Simulation summary

TiMoTe4 (space group P-6m2), +2% uniaxial strain along [1-100] / rev-vdW-DF2 / average transverse strain: -0.515 %
famatinite-type Cu3AsSe4, under an applied pressure of 3 GPa / WC / N(E) within ~0.2 eV of E_F: 0.264 states/eV per atom
Cr3NbTa4C4 (space group Pm, No. 6), using the Ta4NbMo3C4 cell parameters / LDA / N(E) within ~0.4 eV of E_F: 0.619 states/eV per atom
lithium auride (space group R-3m, No. 166) / PBEsol / theoretical band-gap energy: 0.00 eV
SnTiSr2O6 (space group P4/mmm, No. 123) / AM05 / theoretical band-gap energy: 1.98 eV
V2MgCaP4 (space group P4/mmm, No. 123) / PBE / N(E) within ~0.2 eV of E_F: 0.773 states/eV per atom / DOS spin polarization near E_F: 72.88 % / largest local magnetic moment (spin contribution): 1.114 μ_B
ordered Si0.5Ge0.5 (space group Pmna, No. 53), -3% biaxial strain in (001), no Poisson relaxation / r²SCAN / theoretical band-gap energy: 0.39 eV; vs expt.: Si0.5Ge0.5 (alloy, amorphous): optical gap = 1.43 eV (film, hydrogenated a-Si,Ge:H, about 50 at.% Ge, magnetron sputtered, Tauc plot)
ordered Sc0.5Ga0.5N (space group R-3m, No. 166) / PBE / theoretical minimum direct band gap: 2.903 eV
rutile TiO2 (space group P42/mnm) / HSE03 / theoretical minimum direct band gap: 3.098 eV; vs expt.: smallest direct gap = 3.2 eV (rutile)
AuAl (space group R-3m, No. 166) / PBE / volume per atom: 17.4 A^3/atom
Nb2CrO7 (space group Cm, No. 8) / PBE+U / volume per atom: 13.7 A^3/atom
HfMgB4 (space group Pmmm, No. 47) / PBEsol / N(E) within ~0.2 eV of E_F: 0.228 states/eV per atom
tin disulfide (space group Fd-3m, No. 227) / PBEsol (remark: without LO-TO splitting) / top zone-centre optical mode: 315 1/cm; vs expt.: SnS2 (P-3m1): highest zone-centre phonon = 339 cm⁻¹ (single crystal, room-temperature far-infrared reflectivity)
YScInN3 (space group I4mm) / HSE06 / theoretical minimum direct band gap: 1.774 eV
ordered Mg0.5Zn0.5O (space group R-3m, No. 166), +2.4% strain applied along the [0001] axis / PBE / lowest ω_opt(Γ) (< 0 if imaginary): 138.6 1/cm / ⟨ε_∞⟩: 4.107
B3PAs2 (space group Imm2, No. 44), (100) plane strained biaxially by +2.4% / rev-vdW-DF2 / volume per atom: 13.8 A^3/atom
VTi2HfO8 (space group Pmmm, No. 47) / revTPSS (remark: doubtful) / N(E) within ~0.4 eV of E_F: 0.174 states/eV per atom / DOS spin polarization near E_F: 93.68 %
GeSb2S2Te2 (space group R3m, No. 160), (0001) plane strained biaxially by +3% / rev-vdW-DF2 / theoretical band-gap energy: 0.49 eV
ZnSnS2 (space group Pm, No. 6), -4.5% biaxial strain in (010), no Poisson relaxation / LDA / strain energy E_s: 22.86 meV per atom / average in-plane stress (σ_xx + σ_yy)/2 (tensile > 0): -3.814 GPa
Au4Cr (space group I4/m, No. 87), +1% strain applied along the [100] axis / MACE-MPA-0 (machine-learned potential) / strain energy E_s: 0.392 meV per atom / uniaxial stress (tension positive): 0.720 GPa
NiPt2ZrGe4 (space group Pm, No. 6), +1% strain applied along the [010] axis / PBE / N(E) within ~0.2 eV of E_F: 0.510 states/eV per atom / strain energy E_s: 0.484 meV per atom / uniaxial stress (tension positive): 0.781 GPa
ordered W0.875Mo0.125 (space group P-4m2, No. 115), +1.6% [001] uniaxial strain, lateral dimensions fixed / PBE / theoretical band-gap energy: 0.00 eV
VWS2Se2 (space group P3m1) / rev-vdW-DF2 / formation energy per atom: -0.82 eV per atom
AlGaBaTe4 (space group I222, No. 23) / PBE / unit-cell edge length a: 6.760 Å / b: 8.643 Å / lattice parameter c: 8.699 Å / density: 4.864 g/cm³ / mean nearest-neighbour distance: 2.799 Å
ordered Nb0.5Ta0.5 (space group Cmmm, No. 65), using the NbW cell parameters / PBE / isotropic aggregate V_S: 2.162 km/s / Debye temperature from elastic constants: 282.8 K; vs expt.: unstrained Nb0.5Ta0.5 (alloy, Im-3m): Debye temperature = 239 K (calorimetric, T³ term of normal-state heat capacity)
19H-silicon carbide (space group P3m1, No. 156) / RPBE / theoretical band-gap energy: 2.02 eV; vs expt.: SiC (4H, P63mc): band gap = 3.27 eV (298 K)
Hg3Ca3As2P (space group P-6, No. 174) / PBE / N(E) within ~0.2 eV of E_F: 0.377 states/eV per atom
ordered GaTeCl0.5I0.5, two-dimensional crystal, ε_biax = +0.75% in plane / PW91 (remark: doubtful: the k-points may have missed a band edge, or a crossing of bands) / average electron effective mass: 0.36 mₑ
ZnAu (space group P6_3/mmc, No. 194), using the AuSn cell parameters / PBE / N(E) within ~0.2 eV of E_F: 0.249 states/eV per atom
hafnium disilicide (space group P6_422, No. 181) / PW91 / N(E) within ~0.2 eV of E_F: 0.362 states/eV per atom
Ge5SiN8 (space group R-3m) / HSE06@PBE / theoretical band-gap energy: 3.40 eV
RuPbO3 (space group Pm-3m, No. 221) / PW91 / N(E) within ~0.2 eV of E_F: 0.578 states/eV per atom / DOS spin polarization near E_F: -4.80 % / largest local magnetic moment (spin contribution): 0.845 μ_B